We ran optPBE-vdW on a P-for-Si substitution (P<sub>Si</sub>) (site 2 of 4) in ordered Sn<sub>0.2</sub>Si<sub>0.8</sub> in C2/c (on 1 of 24 sublattice sites) (remark: doubtful) and found that its substitution energy is 0.14 eV.
We ran optPBE-vdW on a (10-10) slab of GaNNb<sub>2</sub> in P6<sub>3</sub>/mmc (10.8 Å thick film) and found that its work function is 4.21 eV.
We ran HSE03 on a (010) slab of Sb<sub>5</sub>SeY<sub>6</sub> in C2/m (6.4 Å thick film) (remark: doubtful: it includes the strain energy of another functional's geometry) and found that its surface energy is 1.20 J/m2.
When a neutral vacant Ti site (Va<sub>Ti</sub>) in N<sub>5</sub>Ti<sub>2</sub>VZr<sub>2</sub> in R-3m (simulation box of 40 atoms) is calculated with SG4, the density of states within about 0.4 eV of the Fermi level is 0.406 states/eV per atom.
When neutral Si on the Co site (Si<sub>Co</sub>) (5-fold site) in Co<sub>3</sub>Si<sub>5</sub>Zr<sub>2</sub> in C2/c (40-atom supercell, elemental reference states) is calculated with SevenNet-l3i5 (machine-learned potential), the defect formation energy is 2.12 eV.
When a (100) slab of AuBaSn in Imm2 (7.4 Å thick film) is calculated with GGA-PBEsol, the surface energy is 0.74 J/m2.
We ran r²SCAN on Ca2FeReO6 in P21/c (remark: doubtful) and found that its density of states within about 0.4 eV of the Fermi level is 0.262 states/eV per atom, its spin polarisation near the Fermi level is -99.79 % and its largest spin moment on one atom is 3.884 μB. In experiments on it, the ordered moment is 4 μB (for Fe, give or take 0.2, in one of two coexisting monoclinic phases, at 2 K, by neutron diffraction, on a powder).
When Co<sub>2</sub>O<sub>3</sub>Sr in Cmmm is calculated with BEEF-vdW, the density of states within about 0.4 eV of the Fermi level is 0.843 states/eV per atom, the spin polarisation near the Fermi level is -70.12 % and the largest spin moment on one atom is 1.421 μB.